When unstrained Al (Fm-3m) is measured, the resistivity is 2.7 μΩ cm, the resistivity is 2.655 μΩ cm (293 K, 99.99+% pure) and the electron–phonon coupling constant is 0.42 (inversion of superconducting tunnelling spectra).
Q: What does DFT-PBEsol give for Al (-1.5% biaxial strain in the (001) plane) (remark: doubtful: the k-mesh, or the interpolation on it, may be too coarse)?
A: The resistivity from phonons at 300 K (in the basal plane) is 2.271 μΩ cm, the resistivity from phonons at 300 K (along c) is 2.206 μΩ cm, the electron-phonon coupling constant λ is 0.398 and the electrons' mean free path at 300 K is 24.14 nm.

Task: estimate the DFT-PBEsol result for ordered Zr₀.₅Ti₀.₅N [P4/nmm, tetragonal] (2 + 2 superlattice).
Answer: resistivity from phonons at 300 K (in the basal plane) 27.49 μΩ cm, resistivity from phonons at 300 K (along c) 22.63 μΩ cm, electron-phonon coupling constant λ 1.078 and electrons' mean free path at 300 K 3.226 nm